* CdZnO2 in P4/mmm: revPBE (remark: doubtful) density of states N(E) averaged over approximately EF ± 0.2 eV 0.040 states/eV per atom
* Cu₂TlS₂ in No. 139: LDA density of states N(E) averaged over approximately EF ± 0.2 eV 0.505 states/eV per atom
* CaMn₂S₃ in No. 164: PBE density of states N(E) averaged over approximately EF ± 0.2 eV 0.351 states/eV per atom, near-EF spin polarization 38.36 %, largest atomic spin magnetic moment 4.204 μ_B
* TeSe in P4/mmm: PBEsol density of states N(E) averaged over approximately EF ± 0.2 eV 0.524 states/eV per atom, Fermi-surface average of vF 14.76 10⁵ m/s
* ordered Hf₀.₂₅Zr₀.₂₅Ti₀.₅Si in No. 6, +3% equibiaxial strain in (010): PBEsol density of states N(E) averaged over approximately EF ± 0.2 eV 0.344 states/eV per atom, ΔE vs. the undeformed cell 22.96 meV atom⁻¹, average in-plane stress (σxx + σyy)/2 (tensile > 0) 7.415 GPa
* FeF2 in P42/mnm, on the lattice of CoF2: PBEsol density of states N(E) averaged over approximately EF ± 0.2 eV 1.287 states/eV per atom, near-EF spin polarization -100 %, largest atomic spin magnetic moment 3.564 μ_B [lab value: unstrained FeF2 (rutile, P42/mnm): ordered moment 3.93 μB (single crystal, for Fe, high-energy nonresonant magnetic x-ray diffraction)]
* TaNbCN in No. 6, under uniaxial strain of -1.5% in the [100] direction: r²SCAN density of states N(E) averaged over approximately EF ± 0.2 eV 0.547 states/eV per atom, ΔE vs. the undeformed cell 1.312 meV atom⁻¹, tension-positive uniaxial stress -1.963 GPa
* Nb3V3As2 in R32: PBE (remark: doubtful) density of states N(E) averaged over approximately EF ± 0.2 eV 0.565 states/eV per atom
* fluorite-type CoSi₂: r²SCAN density of states N(E) averaged over approximately EF ± 0.2 eV 0.330 states/eV per atom, Fermi-surface average of vF 7.806 10⁵ m/s
* AuGaTe2 in P3m1, -2% biaxial strain in the (0001) plane: optB88-vdW density of states N(E) averaged over approximately EF ± 0.2 eV 0.416 states/eV per atom, ΔE vs. the undeformed cell 6.716 meV atom⁻¹, average in-plane stress (σxx + σyy)/2 (tensile > 0) -1.471 GPa
* PtMoS₄, two-dimensional structure: PBE density of states N(E) averaged over approximately EF ± 0.2 eV 0.785 states/eV per atom
* Re₃S₄Se₂, two-dimensional structure: PBEsol density of states N(E) averaged over approximately EF ± 0.2 eV 0.420 states/eV per atom
* FeWSn₂ in No. 4, +0.8% equibiaxial strain in (010): PBE density of states N(E) averaged over approximately EF ± 0.2 eV 0.768 states/eV per atom, near-EF spin polarization -46.89 %, largest atomic spin magnetic moment 2.184 μ_B, ΔE vs. the undeformed cell 1.378 meV atom⁻¹, average in-plane stress (σxx + σyy)/2 (tensile > 0) 1.528 GPa
* A15 Ti₃Hg: rVV10 (remark: doubtful: the average over energy may be far from the value at the Fermi level itself, and can even change the other way) density of states N(E) averaged over approximately EF ± 0.2 eV 0.974 states/eV per atom
* Sc2CuSiN4 in P-6m2: PBE density of states N(E) averaged over approximately EF ± 0.2 eV 0.491 states/eV per atom
* Pd, +1% uniaxial deformation along [111], cell otherwise fixed: PBEsol density of states N(E) averaged over approximately EF ± 0.2 eV 2.161 states/eV per atom, Fermi-surface average of vF 2.920 10⁵ m/s, ΔE vs. the undeformed cell 1.152 meV atom⁻¹, tension-positive uniaxial stress 2.933 GPa